{"compound": "rock-salt InN", "space_group": "Fm-3m", "system": "(110) surface, 11.5 Å film", "method": "GGA-PBE", "surface energy σ [J m⁻²]": 1.39}
{"compound": "ZrSiN₂O", "space_group": "Cc", "method": "GGA-PBE", "remark": "doubtful", "directionally averaged hole effective mass (harmonic mean) [m_e]": 1.908}
{"compound": "ordered GeS₀.₅Se₀.₅", "space_group": "Pmc2₁", "system": "freestanding sheet, 3 ML", "method": "optB88-vdW", "cleavage energy Ecl [J m⁻²]": 0.53}
{"compound": "ordered Sn₀.₅Si₀.₅O₂", "space_group": "P2₁", "method": "GGA-PBE", "lattice parameter along the a axis [Å]": 7.593, "b [Å]": 7.587, "c [Å]": 7.598, "conventional unit cell angle β [°]": 90.05}
{"compound": "VReB4", "space_group": "P-6m2", "system": "(11-20) surface, 7.1 Å film", "method": "MACE-MPA-0 (machine-learned potential)", "surface energy σ [J m⁻²]": 2.76}
{"compound": "CsMn₂P₂", "space_group": "I4/mmm", "method": "revPBE", "calculated band-gap energy [eV]": 0.00}
{"compound": "ScInO₃", "space_group": "R3c", "method": "HSE", "calculated band-gap energy [eV]": 4.45}
{"compound": "ordered Zn₀.₅Cd₀.₅In₂O₄", "space_group": "F4̄3m", "method": "GGA-PBEsol", "lattice parameter along the a axis [Å]": 9.078}
{"compound": "Hf3NbC4", "space_group": "R-3m", "system": "(11-20) surface, 8.1 Å film", "method": "PET-OMat-S (machine-learned potential)", "surface energy σ [J m⁻²]": 3.25}
{"compound": "LiBeBO₃ (010)", "space_group": "P1̄", "system": "11.9 Å thick layer", "method": "GGA-PBE", "remark": "doubtful: it includes the strain energy of another functional's geometry", "surface energy σ [J m⁻²]": 1.40}
{"compound": "TiH₂", "system": "(101) slab, around 8 angstroms thick, outermost hydrogen swapped out for chlorine", "method": "LDA", "workfunction [eV]": 4.13}
{"compound": "Au₆InSn", "space_group": "P4/mmm", "method": "r2SCAN+D3(BJ)", "electronic density of states near the Fermi level (within about 0.4 eV) [states/eV per atom]": 0.294}
{"compound": "BiSbSTe₂", "space_group": "R3m", "system": "freestanding sheet, 1-layer slab", "method": "LDA", "calculated Eg^dir [eV]": 0.914}
{"compound": "chalcopyrite In₀.₅Ga₀.₅P", "method": "vdW-DF2", "remark": "doubtful: it includes the strain energy of another functional's geometry", "E_form [eV/atom]": -0.22}
{"compound": "MgZnO2", "space_group": "P4/mmm", "system": "neutral Zn vacancy, 32-atom cell, from the pure elements", "method": "MACE-MPA-0 (machine-learned potential)", "ΔEf [eV]": 2.82}
{"compound": "rock salt TiN (001)", "system": "10.5 Å thick layer", "method": "GGA-PBE", "remark": "doubtful: it includes the strain energy of another functional's geometry", "surface energy σ [J m⁻²]": 1.15}
{"compound": "AuCu₂Al (110)", "space_group": "Pmmm", "system": "8.8 Å thick layer", "method": "GGA-PBEsol", "electronic density of states near the Fermi level (within about 0.2 eV) [states/eV per atom]": 0.346}
{"compound": "B2 FeCo (110)", "space_group": "Pm3̄m", "system": "7.9 Å thick layer", "method": "GGA-PBEsol", "total magnetic moment per atom [μB per atom]": 2.23}
{"compound": "TaTi₃Si₄", "space_group": "Pmmm", "system": "Sn on the Si site (site 2 of 2), Sn doping level: 12.5%", "method": "r²SCAN", "electronic density of states near the Fermi level (within about 0.4 eV) [states/eV per atom]": 0.542}
{"compound": "Janus SnSSe", "system": "freestanding sheet, 4 ML", "measured": "SnSSe (alloy, P-3m1): band gap 1.59 eV (nanostructure, diffuse reflectance)", "method": "HSE06@PBE", "calculated band-gap energy [eV]": 1.07}
{"compound": "HfPtBi (110)", "space_group": "I4mm", "system": "9.7 Å thick layer", "method": "r²SCAN", "workfunction [eV]": 3.97}
{"compound": "NaCl-type CaSe", "system": "As on the Se site, substituted fraction x = 1/16", "method": "r²SCAN", "lattice parameter along the a axis [Å]": 5.949, "average distance from the impurity site to the 6 nearest atoms [Å]": 2.984, "volumetric strain based on volume per atom [%]": 0.321}
{"compound": "monoclinic Nb₆C₅ (110)", "space_group": "C2/m", "system": "4.5 Å thick layer", "method": "GGA-PBEsol", "remark": "doubtful: it includes the strain energy of another functional's geometry", "surface energy σ [J m⁻²]": 3.20}
{"compound": "TiCu (112̄0)", "space_group": "P6̄m2", "system": "5.4 Å thick layer", "method": "GGA-PBE", "workfunction [eV]": 3.28}